Compound; Space group; Case; lab value; Theory; Remark; Result
VCoSi; No. 216; +2.4% isotropic strain within the (001) plane; -; PET-OMat-S (machine-learned potential); -; "strain energy E_s 15.49 meV/atom; mean in-plane stress σ_∥ (positive = tensile) 7.714 GPa"
CsK2TlF4; Cm; -; -; PBEsol; -; "hole effective mass m_h* harmonically averaged over directions 0.777 m_e; G_Hill 8.35 GPa; Hill-averaged Young's modulus 22.48 GPa; highest Gamma-point phonon wavenumber of the calculated cell 223.6 1/cm; ΔH_mix relative to Cs3TlF4 (R3m) and K3TlF4 (R3m) 32.69 meV/atom; ν_VRH 0.347"
In3AlAs2Sb2; Cmm2; +1% uniaxial strain along [010], other dimensions held; -; SevenNet-l3i5 (machine-learned potential); -; minimum optical phonon frequency ω_min at the Γ point (imaginary modes negative) 42.26 1/cm
RbTlGe2Cl6; No. 146; -; -; r2SCAN; doubtful: it relaxed to a cell whose proportions differ from the given one's by over 8%; theoretical minimum direct band gap 3.705 eV
ordered HgSe0.25S0.5Te0.25; No. 6; -; -; BEEF-vdW; -; volume per atom 31.4 Å³/atom
CsBe4P3; P4/mmm; -; -; LAK; -; average electron effective mass 0.27 m_e
CuSc3N2S2; P-4m2; -; -; LDA; -; theoretical minimum direct band gap 1.627 eV
ordered Hg0.5Zn0.5Te; No. 156; -; -; r2SCAN; -; minimum optical phonon frequency ω_min at the Γ point (imaginary modes negative) 17.09 1/cm
Ca2Cu3Si; No. 166; in the Ca2Ir3Si lattice; -; r2SCAN; -; "ab-plane electron-phonon resistivity at 300 K 22.96 uOhm cm; phonon-induced electrical resistivity in the c direction at 300 K 15.34 uOhm cm; electron-phonon coupling constant λ 0.394; conduction-electron mean free path at 300 K 7.852 nm"
InNbO4; Pnc2; +2.4% biaxial strain in the (001) plane, other dimensions held; unstrained InNbO4 (P2/c): highest zone-centre phonon = 817 cm⁻¹ (powder, Raman spectroscopy); r2SCAN; without LO-TO splitting; top zone-centre optical mode 804 1/cm
Mg3HgS4; P-43m; +3% biaxial strain in the (110) plane; -; MACE-MPA-0 (machine-learned potential); -; volume per atom 25.0 Å³/atom
VPdAl2; P4/mmm; -; -; r2SCAN; -; "mass density 6.190 g/cm^3; avg. NN distance r_NN 2.669 Å; lattice parameter a 4.016 Å; c 3.515 Å; average of the 12 shortest interatomic distances from the Pd site 2.726 Å"
ordered Hf0.5Zr1.5Ga; No. 42; -; -; MACE-MPA-0 (machine-learned potential); -; bulk modulus B 99 GPa
HfNiGe; No. 62; -; -; vdW-DF-cx; -; theoretical band gap E_g 0.00 eV
hexagonal WC; -; -; band gap = 0 eV (a metal, no gap); GW (G₀W₀@PBEsol); -; theoretical band gap E_g 0.00 eV
Mg3CdS4; P-43m; -0.75% uniaxial strain along [001]; -; r2SCAN; -; theoretical minimum direct band gap 3.273 eV
ordered Cd0.8Zn0.2Se0.2Te0.8; No. 160; -; -; Stillinger-Weber (force field); -; "G_Hill 21.68 GPa; Hill-averaged Young's modulus 56.37 GPa; single-crystal elastic constant C11 80.63 GPa; single-crystal elastic constant C12 33.39 GPa; single-crystal elastic constant C13 29.29 GPa; single-crystal elastic constant C33 78.32 GPa"
Nb2Co2GaBi; No. 122; -; -; r2SCAN; -; ΔH_f -0.19 eV/atom
AlInN2; P-4m2; -; Al0.5In0.5N (alloy, wurtzite, P63mc): optical gap = 2.56 eV (film, sputtered on sapphire, degenerate n-type 10^20-10^21 cm-3, Burstein-Moss shifted); EV93; -; theoretical band gap E_g 1.38 eV
ordered GaP0.4As0.4Sb0.2; No. 119; -; -; PET-OMAD-S (machine-learned potential); -; bulk modulus B 66 GPa
PtPdSe4; C2/m; +1.5% biaxial strain in the (100) plane; -; r²SCAN+D3(BJ); without LO-TO splitting; top zone-centre optical mode 227 1/cm
HfNiCuIn; F-43m; -; -; WC; -; volume per atom 15.3 Å³/atom
ordered SrMgPtSi1.5Ge0.5; No. 5; -; -; OFR2; doubtful; mean density of states in a window of roughly ±0.2 eV centred on E_F 0.370 states/eV per atom
Ni3N; No. 182; -; -; r2SCAN; -; minimum optical phonon frequency ω_min at the Γ point (imaginary modes negative) 141.6 1/cm
ordered In0.5Ga0.5S; No. 11; +1.6% isotropic strain within the (010) plane; -; MACE-MPA-0 (machine-learned potential); -; "strain energy E_s 1.159 meV/atom; mean in-plane stress σ_∥ (positive = tensile) 0.376 GPa"
AuSnBi; F-43m; -; -; r2SCAN; -; theoretical band gap E_g 0.00 eV
ZrZnNi4; F-43m; at 2.5 GPa; -; HSE06; -; volume per atom 12.5 Å³/atom
Hf3Sc3Ru4Ga2; I4/mmm; -; -; HSE06; -; "mean density of states in a window of roughly ±0.4 eV centred on E_F 0.197 states/eV per atom; G_Hill 92.98 GPa; Hill-averaged Young's modulus 231.4 GPa; highest Gamma-point phonon wavenumber of the calculated cell 301.4 1/cm; ΔH_mix relative to Sc3Ru2Ga (P4/mmm) and Hf3Ru2Ga (P4/mmm) -83.52 meV/atom; ν_VRH 0.245"
SrZn2As2; No. 139; -; -; HSE06; -; ΔH_f -0.72 eV/atom
ordered Sr0.75Ca1.25NF; No. 8; -; -; r²SCAN+D3(BJ)-ATM; doubtful; hole effective mass m_h* harmonically averaged over directions 2.415 m_e
wurtzite CdS; P63mc; -1% uniaxial strain along [0001]; unstrained CdS (hexagonal, P63mc): static permittivity = 8.9 (single crystal); AM05; doubtful; static k value 9.5
SrPt3Ag2; No. 191; -; -; PBEsol; -; "single-crystal elastic constant C33 268.2 GPa; single-crystal elastic constant C44 48.38 GPa; free-carrier plasma energy averaged over all directions 4.244 eV; in-plane Drude plasma frequency 4.354 eV; Drude ħω_p (c-axis component) 4.014 eV; directionally averaged resistivity–mean free path product 17.96 10⁻¹⁶ Ω m²"